Formula & Symmetry & System & Theory & Atomic volume [Å^3/atom] & experiment \\
\hline
Ga4AlSbAs4 & I-4m2 & - & PBE+D3 & 24.7 & - \\
GeO7Sc2Si & Cm & - & rigid-ion Morse (force field) & 12.1 & - \\
O4SnW & Cmmm & - & PET-OMAD-S (machine-learned potential) & 11.9 & O4SnW (Pnna): volume = 13.65 Å³/atom (diffraction) \\
Ge2Si3 & Cm & at 3 GPa & Tersoff (force field) & 20.4 & - \\
rocksalt CdTe & Fm-3m & (001)-plane biaxial strain: -0.5% & PBE & 28.5 & unstrained CdTe (F-43m): volume = 34.01 Å³/atom (diffraction) \\
ClInLiP & R3m & at 8 GPa & CHGNet 0.3.0+D3(BJ) (machine-learned potential) & 16.9 & - \\
B2 RuTi & Pm-3m & - & r2SCAN & 14.5 & volume = 14.47 Å³/atom (diffraction) \\
WMoO6 & Cmm2 & +0.5% uniaxial strain along [010] & SevenNet-l3i5 (machine-learned potential) & 14.6 & - \\
CdPbSTe & R3m & - & PET-OMAD-S (machine-learned potential) & 26.1 & - \\
MoS8TaW2 & Pmm2 & - & GFN1-xTB (tight binding) & 17.0 & - \\
Bi2HgO6Ti & P4mm & at 2 GPa & PBE+D3(BJ) & 14.8 & - \\
WNi & P4/mmm & - & rSCAN & 13.0 & - \\
B2 AuLu & Pm-3m & - & vdW-DF-cx & 21.0 & volume = 21.35 Å³/atom (diffraction) \\
GeSi3O8 & C2 & - & SCAN & 14.1 & - \\
Al2NAs & Pmn21 & -1% uniaxial strain along [100] & LDA & 14.9 & - \\
GaGeO7ScSi & P1 & (001)-plane biaxial strain: -1% & MACE-MPA-0 (machine-learned potential) & 11.6 & - \\
TaGe & F-43m & - & PBEsol & 24.1 & - \\
SnSiGe2O8 & P-1 & -0.5% biaxial strain in the (001) plane & r2SCAN & 9.5 & - \\
ordered Ga0.5Al0.5Sb & P3m1 & under uniaxial strain of +1.5% in the [11-20] direction & PBEsol & 29.1 & - \\
HfO3Pb & I4/m & - & PBE & 17.6 & HfO3Pb (Pbam): volume = 14.10 Å³/atom (100 K, diffraction) \\
CdIn2S4 & Fd-3m & - & r2SCAN & 23.2 & volume = 22.48 Å³/atom (diffraction) \\
Cd5MgS5Se & P3m1 & at 0.5 GPa & r2SCAN & 25.3 & - \\
Co4Cu2NiPt & P2/m & - & PBEsol & 11.4 & - \\
ordered Pt2Ge0.5Sn0.5 & P-6m2 & - & r2SCAN & 16.3 & - \\
wurtzite MgO & P63mc & - & LDA & 11.7 & MgO (Fm-3m): volume = 9.35 Å³/atom (300 K, diffraction) \\
Al2Cu2Pt & R3m & - & PBE & 14.2 & - \\
ordered Sn0.5Ge0.5O2 & Cmmm & under uniaxial strain of +1.6% in the [100] direction & rev-vdW-DF2 & 11.4 & - \\
O9SeW2 & Cmmm & - & PBE & 14.4 & - \\
Ge3SiO8 & P2/m & -1% biaxial strain in the (100) plane & PET-MAD-S 1.6+D3(BJ) (machine-learned potential) & 8.8 & - \\
NiAl & R-3m & -0.8% uniaxial strain along [1-100] & MACE-MPA-0 (machine-learned potential) & 12.4 & unstrained NiAl (Pm-3m): volume = 11.96 Å³/atom (diffraction) \\
Al4VZn & P6322 & - & PBE & 15.5 & - \\
ordered Hf0.5Ti0.5WSi2 & Pm & - & r2SCAN & 14.8 & - \\